DFT results

Within PBEsol, C1 N1 Ti1 Zr1 (space group R3m, rhombohedral) is found to have a density of states N(E) averaged over approximately EF ± 0.4 eV of 0.293 states/eV per atom.

BiTeI (bismuth telluroiodide) (space group P3m1, trigonal) was studied in r²SCAN+SOC, where its harmonic average of the effective mass of holes over crystal directions equals 0.529 m_0.

Within HSE06, a free-standing 2D crystal of As1 N2 Sb1 (remark: doubtful: it includes the strain energy of another functional's geometry) is found to have a mixing energy relative to isostructural AsN and SbN sheets of -1.435 meV per atom.

Within LDA, the (112̄0) surface plane of AgCrS₂ (silver chromium disulfide) (space group R3m, rhombohedral) (film thickness 6.9 Å) is found to have a conduction band minimum below the vacuum level of 4.87 eV.

the B2 CoFe(110) surface (space group Pm3̄m, cubic) (film thickness 12.1 Å) was studied in PBE, where its mean nearest-neighbour (NN) spacing equals 2.429 angstrom, its height difference between the highest and lowest nuclei in the film equals 10.11 angstrom and its shortest nearest-neighbor distance equals 2.361 angstrom.

In experiments on bulk Pd (Fm-3m), the band gap is 0 eV (a metal, no gap). the dhcp palladium(101̄0) surface (film thickness 7.1 Å) was studied in RPBE, where its calculated energy band gap equals 0.00 eV.

Within PBE, the Mg2 S1 Se1(112̄0) surface (space group P3m1, trigonal) (film thickness 10.4 Å) is found to have a mean nearest-neighbour (NN) spacing of 2.453 angstrom, a height difference between the highest and lowest nuclei in the film of 8.811 angstrom and a shortest nearest-neighbor distance of 2.367 angstrom.

Within optB88-vdW, a neutral Sn antisite on the Ge site (next to 2 Si and 2 Sn) in Ge4 Si3 Sn1 (space group Pmm2, orthorhombic) (32-atom cell, μi = μi(pure element)) is found to have a formation enthalpy of 0.46 eV.

Within PBEsol, Cu2InGaO4 (space group P-3m1) is found to have a C33 of 422.9 GPa, a C44 of 21.92 GPa, a ν (Hill average) of 0.367, a polycrystalline longitudinal sound velocity of 5.706 km/s, a polycrystalline transverse sound velocity of 2.611 km/s and a Debye temperature from elastic constants of 380.5 K.

the N5 Nb1 Ti4(001) surface (space group Immm, orthorhombic) (film thickness 15.0 Å) was studied in LDA, where its WF equals 3.14 eV.

the Co1 Rh1(112̄0) surface (space group R3̄m, rhombohedral) (film thickness 6.5 Å) was studied in PBEsol, where its density of states N(E) averaged over approximately EF ± 0.2 eV equals 1.511 states/eV per atom, its spin polarization near the Fermi level equals -19.31 % and its largest local spin magnetic moment μ_spin equals 1.923 Bohr magnetons.

Within PW91, a neutral Zn vacancy in C15 MgZn2 (space group Fd-3m) (24-atom cell) is found to have a density of states N(E) averaged over approximately EF ± 0.4 eV of 0.295 states/eV per atom.

Experiment gives P2 S6 Ti1 (Fdd2) a = 7.44, b = 10.842, c = 21.535 Å (diffraction, on the paper's own axes). Within r²SCAN, P2 S6 Ti1 (space group Fdd2, orthorhombic) is found to have a lattice constant a of 7.901 angstrom, a cell parameter along the b axis of 11.25 angstrom and a c-axis lattice parameter of 21.14 angstrom.

The (11-20) surface of CuInO2 (space group R3m) (3.5 Å film) was studied in PBE, where its ionization energy equals 5.13 eV.

N3 Nb2 Ta1 (space group P6̄2m, hexagonal) was studied in PBE, where its density of states N(E) averaged over approximately EF ± 0.4 eV equals 0.196 states/eV per atom.

the Mg1 Te2 Zn1(112̄0) surface (space group R3m, rhombohedral) (film thickness 4.4 Å) was studied in PBE0@PBE, where its ionization energy equals 6.56 eV.